Calculated properties

Compound	Space group	Functional	Remark	Result	lab value
magnesium copper antimonide (Mg11Cu2Sb8)	No. 2	HSE	-	calculated least direct gap 0.86 eV	-
Nd2Cu2O5	Pbam	r²SCAN+U	4f levels left out	calculated least direct gap 1.95 eV	-
Magnéli phase Ti5O9	-	r²SCANh	-	calculated least direct gap 0.93 eV; density 4.32 g/cm³; energy above competing phases 0 meV/atom	density = 4.31 g/cm³ (triclinic, X-ray density)
Al4Be20RuCo4Si	No. 160	r²SCAN	-	calculated least direct gap 0.86 eV	-
thallium lanthanum silver telluride (Tl2La4Ag4Te9)	No. 12	HSE	-	calculated least direct gap 1.69 eV	-
hafnium oxysulfide	No. 160	HSE	-	calculated least direct gap 3.19 eV	-
MgGeSb2	I-42d	HSE	-	calculated least direct gap 0.99 eV	-
(NH4)2K10NaZn6RhF28	P1	HSE	-	calculated least direct gap 4.54 eV; calculated band gap with spin-orbit coupling 4.46 eV	-
CsLiAlF5	Imma	HSE	-	calculated least direct gap 9.08 eV	-
zincblende magnesium telluride	-	r²SCAN	-	calculated least direct gap 3.10 eV	band gap = 3.6 eV
Ti3Ge2O10	No. 35	HSE	-	calculated least direct gap 3.20 eV; calculated band gap with spin-orbit coupling 3.20 eV; density 5.02 g/cm³; energy above competing phases 45 meV/atom	-
BeCuLiSiS4	No. 82	HSE	-	calculated least direct gap 3.53 eV; density 2.85 g/cm³; energy above competing phases -1 meV/atom	-
ordered Hg0.5Cd0.25Zn0.25S	No. 31	HSE	-	calculated least direct gap 1.47 eV	-
InAl3S6	R3	HSE	-	calculated least direct gap 3.39 eV; calculated band gap with spin-orbit coupling 3.14 eV; density 3.53 g/cm³; energy above competing phases 62 meV/atom	-
Cu2CdSnTe4	I-42m	HSE06+D3	-	calculated least direct gap 0.88 eV; density 6.25 g/cm³	density = 6.1318 g/cm³ (tetragonal, calculated from lattice parameters, X-ray diffraction)
calcium tantalum niobium oxide (CaTaNbO6)	No. 143	r²SCANh	-	calculated least direct gap 5.36 eV; calculated band gap with spin-orbit coupling 5.35 eV; density 5.71 g/cm³; energy above competing phases 44 meV/atom	-